With PBE0, we obtain for BiSc₃N₄ in C2/m, No. 12 a calculated band gap of 2.10 eV. Calculations on ordered Mg₀.₅Zn₀.₅O in I-42d, No. 122 with GGA-PBE yield an elastic constant C33 of 154.0 GPa and an elastic constant C44 of 71.38 GPa. With GGA-PBE, we obtain for a sheet of CdHgI4 an ionization energy of 6.27 eV. With GGA-PBEsol, we obtain for SnGeSi₄ in P-1, No. 2 (uniaxial strain ε = -1% along [010]) a lattice constant a of 6.902 Å, a lattice constant b of 6.841 Å, a lattice constant c of 6.934 Å, a density of 3.757 g/cm³, a mean distance to the nearest neighbour of 2.387 Å and a shortest distance from Ge to its first shell of neighbours of 2.384 Å. Calculations on cubic CaVO₃ with DFT-LDA yield a volume of 10.3 Å³ per atom. Calculations on PbMgSSe in P3m1 with GGA-PBE (remark: without LO-TO splitting) yield a highest zone-center phonon of 246 cm⁻¹. With r2SCAN meta-GGA, we obtain for ordered Ta₀.₅Nb₀.₅C in P-6, No. 174 (+1.6% biaxial strain parallel to (0001)) a density of states within about 0.4 eV of the Fermi level of 0.473 states/eV per atom, an energy relative to the unstrained cell of 6.561 meV/atom and a mean in-plane stress, positive in tension of 5.477 GPa. Calculations on Ti2TaNbN4 in P2/m with PET-MAD-S 1.6 (machine-learned potential) yield a volume of 10.1 Å³ per atom. With MACE-MPA-0 (machine-learned potential), we obtain for NbZr₂Ta₅Si₄ in Cmm2, No. 35 (remark: without LO-TO splitting) a highest zone-center phonon of 330 cm⁻¹. With GGA-PBEsol, we obtain for MnWPAs in P3m1, No. 156 (remark: not the ground state) a density of 10.17 g/cm³, a mean distance to the nearest neighbour of 2.361 Å, a lattice constant a of 3.227 Å, a lattice constant c of 6.241 Å and a mean distance from the W site to its 6 nearest neighbours of 2.510 Å. Calculations on AgInOS in P3m1, No. 156 with MACE-MPA-0 (machine-learned potential) (remark: doubtful: it relaxed to a cell whose proportions differ from the given one's by over 8%) yield an elastic constant C11 of 71.77 GPa, an elastic constant C12 of 44.05 GPa, an elastic constant C13 of 56.49 GPa, an elastic constant C33 of 101.1 GPa and an elastic constant C44 of -1.03 GPa. Calculations on Ti₃NiSi₄ in Pm, No. 6 (uniaxial strain ε = +1% along [010]) with r2SCAN meta-GGA yield a volume of 14.1 Å³ per atom. With MACE-MPA-0+D3(BJ) (machine-learned potential), we obtain for Sc₂GeSiO₇ in Cm, No. 8 (+3% biaxial strain parallel to (001)) an energy relative to the unstrained cell of 12.73 meV/atom and a mean in-plane stress, positive in tension of 5.621 GPa. Calculations on Pb₂HfTiO₆ in P4/mmm, No. 123 with PBE+rVV10L+U yield an electron effective mass of 0.28 electron masses. With GGA-PBEsol, we obtain for RbAg2I3 in Cmcm (remark: without LO-TO splitting) a highest zone-center phonon of 159 cm⁻¹. As measured, SiC (R3m) has a volume of 10.33 Å³/atom (diffraction). With GGA-PBE, we obtain for SiC in P-6m2, No. 187 a volume of 9.2 Å³ per atom. Calculations on Ba₃Ti₂SnO₉ in Amm2, No. 38 with SevenNet-l3i5 (machine-learned potential) (remark: without LO-TO splitting) yield a highest zone-center phonon of 690 cm⁻¹. With r²SCAN+D3(BJ), we obtain for LiAsO₂ in P3m1, No. 156 a volume of 12.8 Å³ per atom. With GGA-PBE, we obtain for Ti₂NbN₃ in P-3m1, No. 164 (-1.5% biaxial strain parallel to (0001), zero out-of-plane strain) a density of states within about 0.2 eV of the Fermi level of 0.441 states/eV per atom and a mean in-plane stress, positive in tension of -10.54 GPa. Calculations on Li₅As in R32, No. 155 with PET-MAD-S 1.6 (machine-learned potential) (remark: without LO-TO splitting) yield a highest zone-center phonon of 415 cm⁻¹. Calculations on HfTa4W2C7 in R3m (+1.5% biaxial strain in the (0001) plane, other dimensions held) with GGA-PBEsol yield a calculated band gap of 0.00 eV. Experimentally, Pb2Bi2Te5 (P-3m1) has a formation enthalpy of -225 kJ/mol. With GGA-PBEsol, we obtain for Pb2Bi2Te5 in Cm a formation energy of -0.22 eV per atom. With SCAN, we obtain for ordered NiAs₀.₅Sb₀.₅ in P-6m2, No. 187 (at 2 gigapascals) a density of states within about 0.2 eV of the Fermi level of 0.426 states/eV per atom and a mean Fermi velocity of 6.681 10⁵ m/s. Calculations on RbAu4Cd6 in P-6m2 with PET-OMat-S (machine-learned potential) yield a bulk modulus of 51 GPa. With DFT-LDA, we obtain for Ga3PAs2 in Cc a volume of 21.5 Å³ per atom. Calculations on CrSe₂ in P-3m1, No. 164 with rVV10 yield a volume of 20.9 Å³ per atom. Calculations on LuWAs₃ in R-3c, No. 167 with GGA-PBE (remark: doubtful: it includes the strain energy of another functional's geometry) yield a formation energy of -0.15 eV per atom. Calculations on LaCo₂C₂ in I4/mmm, No. 139 with GGA-PBEsol yield a formation energy of -0.24 eV per atom. With rev-vdW-DF2, we obtain for ordered FeS₀.₅Se₀.₅ in P4/nmm, No. 129 (+3% biaxial strain parallel to (001)) (remark: doubtful) a strain normal to the (001) plane of -3.438 %. Experiment gives unstrained GaN (zincblende, F-43m) a band gap of 3.3 eV (0 K). With GW (G0W0@LDA), we obtain for zinc-blende GaN in F-43m (+2.25% uniaxial strain along [111], other dimensions held) a calculated smallest direct gap of 2.511 eV. Calculations on In₂AlAsSb₂ in Pm, No. 6 with r2SCAN meta-GGA yield a volume of 30.9 Å³ per atom. With GGA-PBEsol, we obtain for In₂AlGaO₆ in P-6m2, No. 187 a formation energy of -2.10 eV per atom.